In the lab, In0.5Ga1.5O3 (alloy) shows a band gap of 4.55 eV (film). When ordered In0.5Ga1.5O3 (space group P-1) (start: r²SCAN) is calculated with GW (G0W0@r2SCAN), the calculated Eg is 4.4 eV. When Hg3Cd8MoTe12 (space group P1) is calculated with HSE06, the calculated Eg is 0.6 eV. As measured, C (Fd-3m) has a band gap of 5.5 eV (diamond, bulk). When C (space group Fd-3m) (start: r²SCAN) is calculated with GW (G0W0@r2SCAN), the calculated Eg is 5.8 eV. We ran HSE06 on K2SiS3 (space group C2/m) and found that its calculated Eg is 3.8 eV. When MgAl2Te4 (space group I-4) is calculated with HSE06, the calculated Eg is 2.9 eV. As measured, Cu2InGaTe4 (alloy, I-42d) has a band gap of 1.27 eV (film, optical absorption). We ran HSE06 on Cu2InGaTe4 (space group I-4) and found that its calculated Eg is 1.2 eV. We ran HSE06 on Li2Mn3O7 (space group P-1) and found that its calculated Eg is 3.6 eV. We ran r2SCAN on La7TmNb24O72 (space group Cm) (spin polarisation off) (remark: 4f levels left out) and found that its calculated Eg is 2.4 eV. Measurements on ZnGa2Te4 (I-4) find a band gap of 1.35 eV (defect chalcopyrite, 298 K, structure assignment uncertain). We ran HSE06 on defect chalcopyrite ZnGa2Te4 and found that its calculated Eg is 1.9 eV. We ran HSE06+D3 on B31AsN32 (space group Imm2) and found that its calculated Eg is 1.5 eV. When TiV2O4 (space group P-1) is calculated with r2SCAN+U+rVV10, the calculated Eg is 0.6 eV. We ran r2SCAN on Y2CoMnO6 (space group P21/c) and found that its calculated Eg is 1.3 eV. We ran HSE06 on CdBe4Te5 (space group I-4m2) and found that its calculated Eg is 2.5 eV. When Sc3AsTe3 (space group P21/m) is calculated with TASK, the calculated Eg is 0.0 eV. As measured, In2S3 (β, I41/amd) has a band gap of 2.1 eV (indirect). We ran HSE06 on In2S3 (space group R-3m) and found that its calculated Eg is 1.4 eV. We ran HSE06 on CaHo2O4 (space group Fd-3m) (remark: 4f levels left out) and found that its calculated Eg is 5.6 eV.